Calculated properties

When the (100) surface of LiYAlSi2 in Imm2, #44 (4.0 Å film) is calculated with DFT (PBE), the density of states within about 0.2 eV of the Fermi level is 0.558 states/eV per atom.

We ran LDA (VWN) on a thin film exposing the (100) face of AgIn (about 12 Å thick ({101} on the underlying tetragonal axes), with Sn for the outermost In) (remark: doubtful) and found that its density of states within about 0.2 eV of the Fermi level is 0.424 states/eV per atom.

When the (010) surface of W2MoGe2Si4 in Imm2, #44 (14.7 Å film) is calculated with r2SCAN meta-GGA, the density of states within about 0.2 eV of the Fermi level is 0.469 states/eV per atom.

We ran DFT (PBE) on the (110) surface of B2 NiAl (14.2 Å film) and found that its density of states within about 0.2 eV of the Fermi level is 0.504 states/eV per atom.

We ran DFT (PBEsol) on the (001) surface of rock-salt ScN in Fm-3m (20.3 Å film) and found that its density of states within about 0.2 eV of the Fermi level is 0.018 states/eV per atom.

We ran DFT (PBE) on WGeSi in I4mm, #107 and found that its density of states within about 0.2 eV of the Fermi level is 0.156 states/eV per atom and its mean Fermi velocity is 5.018 10⁵ m/s.

When the (110) surface of Nb2CrFe in P4/mmm, #123 (8.6 Å film) is calculated with DFT (PBE), the density of states within about 0.2 eV of the Fermi level is 0.878 states/eV per atom, the spin polarisation near the Fermi level is -19.34 % and the largest spin moment on one atom is 1.282 μB.

We ran optB88-vdW on a 2D sheet of TaSnSe4 in P2/m, #10 (1 layer) and found that its density of states within about 0.2 eV of the Fermi level is 0.449 states/eV per atom.

We ran DFT-LDA on hcp Co in P63/mmc, #194 and found that its density of states within about 0.2 eV of the Fermi level is 0.919 states/eV per atom, its mean Fermi velocity is 3.286 10⁵ m/s, its spin polarisation near the Fermi level is -60.15 % and its largest spin moment on one atom is 1.548 μB. Measurements on it find an ordered moment of 1.71 μB (powder, for Co).

When the (11-20) surface of TiTaC2 in R-3m (7.7 Å film) is calculated with r2SCAN meta-GGA, the density of states within about 0.2 eV of the Fermi level is 0.329 states/eV per atom.

We ran rev-vdW-DF2 on HfZrTaSe6 in P312, #149 and found that its density of states within about 0.2 eV of the Fermi level is 0.371 states/eV per atom.

When the (010) surface of TiSi in Cmmm, #65 (16.4 Å film) is calculated with DFT (PBE), the density of states within about 0.2 eV of the Fermi level is 0.647 states/eV per atom.

When a (110) film of TaNbC2 (about 11 Å thick ({100} on the underlying cubic axes)) is calculated with DFT (PBEsol), the density of states within about 0.2 eV of the Fermi level is 0.352 states/eV per atom.

When a 2D sheet of TaPtAs2Br2 in Pm, #6 (1 layer) is calculated with optB88-vdW, the density of states within about 0.2 eV of the Fermi level is 0.502 states/eV per atom.

When HfTaC2 in P4/mmm, #123 is calculated with DFT (PBEsol), the density of states within about 0.2 eV of the Fermi level is 0.267 states/eV per atom and the mean Fermi velocity is 8.044 10⁵ m/s.

When Fe2PtPd in Pmmm, #47 is calculated with DFT-LDA, the density of states within about 0.2 eV of the Fermi level is 0.691 states/eV per atom, the mean Fermi velocity is 4.169 10⁵ m/s, the spin polarisation near the Fermi level is -39.47 % and the largest spin moment on one atom is 2.804 μB.

When NiSi in Pmmn is calculated with WC, the density of states within about 0.2 eV of the Fermi level is 0.272 states/eV per atom and the mean Fermi velocity is 5.743 10⁵ m/s.

We ran r²SCAN+rVV10 on the (10-10) surface of CoNi2Al3 in P-3m1, #164 (7.0 Å film) and found that its density of states within about 0.2 eV of the Fermi level is 0.554 states/eV per atom.

We ran PBE+SOC on the (100) surface of YAg2 in I4/mmm, #139 (9.1 Å film) and found that its density of states within about 0.2 eV of the Fermi level is 0.592 states/eV per atom.

We ran r2SCAN meta-GGA on the (10-10) surface of PdAuSn2 in P-3m1, #164 (3.7 Å film) (remark: doubtful: the k-mesh, or the interpolation on it, may be too coarse) and found that its density of states within about 0.2 eV of the Fermi level is 0.512 states/eV per atom.

When a 2D sheet of GeSSe in P2/m, #10 (1 layer) is calculated with PBE+D3(BJ), the density of states within about 0.2 eV of the Fermi level is 0.148 states/eV per atom.

We ran DFT (PBE) on the (010) surface of Ti2CrN3 in Immm (6.3 Å film) and found that its density of states within about 0.2 eV of the Fermi level is 0.366 states/eV per atom, its spin polarisation near the Fermi level is 12.13 % and its largest spin moment on one atom is 2.380 μB.

When the (0001) surface of C40 VSi2 in P6422, #181 (8.5 Å film) is calculated with r2SCAN meta-GGA, the density of states within about 0.2 eV of the Fermi level is 0.371 states/eV per atom, the spin polarisation near the Fermi level is -12.29 % and the largest spin moment on one atom is 1.412 μB.

We ran DFT (PBE) on the (100) surface of BaAg2As2 in I4/mmm, #139 (6.7 Å film) and found that its density of states within about 0.2 eV of the Fermi level is 0.424 states/eV per atom.